Calculated properties

Task: estimate the DFT (r2SCAN) result for ScNi2Si3 in I4/mmm.
Answer: volumetric mass density 4.87 g/cm3, energy relative to competing phases 12 meV per atom, cohesion energy 5.23 eV atom⁻¹ and DOS at the Fermi level 0.37 per eV per atom

Task: estimate the r²SCAN+rVV10 result for ilmenite-type lithium metaarsenate.
Answer: formation energy from the elements -1.77 eV atom⁻¹

Task: estimate the an optimally tuned hybrid (PBE-based) result for LiBeAs in P4/nmm, tetragonal.
Answer: tuned fraction of short-range exact exchange 26.8 % and second central moment of the Wannier function used in the tuning procedure 3.17 Å²

Q: What does DFT (r2SCAN) give for Ca₂Cu₂Si in C2/c, monoclinic?
A: The computed VBM–CBM gap is 0.00 eV.

Q: What does G0W0@r²SCAN (with r²SCAN's spin-orbit coupling added) give for Sb₂TeSe₂ in R3m, rhombohedral?
A: The computed smallest direct gap from G0W0 with spin-orbit coupling is 0.28 eV and the computed energy difference between the lowest direct and fundamental quasiparticle gaps (G₀W₀ including spin–orbit coupling) is 0.00 eV.

Task: estimate the r²SCAN+U result for WMoO₄ in P2₁/c, monoclinic.
Answer: volumetric mass density 8.11 g/cm3, energy relative to competing phases 38 meV per atom and DOS at the Fermi level 0.08 per eV per atom

Q: What does PBEsol+DMFT at 600 K give for CaPd₃O₄ in Pm3̄n, cubic?
A: The magnetic-ion contribution to the states at the poorer edge of the DMFT gap (0 if there is no gap or a wide band sets it) is 0.00 %.

Q: What does DFT (r2SCAN) give for ScF3 in Pm-3m?
A: The volume per atom is 16.4 Å³ per atom.
In experiments on it, the volume is 16.15 Å³/atom (300 K, diffraction).

Q: What does DFT (r2SCAN) give for Rh₆Pb₂B in Fm3̄m, cubic?
A: The formation energy from the elements is -0.20 eV atom⁻¹.

Q: What does DFT (r2SCAN) give for Nb₂₁S₈ in I4/m, tetragonal?
A: The volumetric mass density is 7.67 g/cm3, the energy relative to competing phases is 7 meV per atom, the cohesion energy is 6.14 eV atom⁻¹ and the DOS at the Fermi level is 0.57 per eV per atom.

Q: What does r²SCAN+rVV10 give for a (101̄7)-oriented surface of Ge₃Te₄ in R3̄m, rhombohedral?
A: The work function is 4.97 eV.

Q: What does DFT (r2SCAN) give for ScAl2CON in R3m?
A: The formation energy from the elements is -1.83 eV atom⁻¹.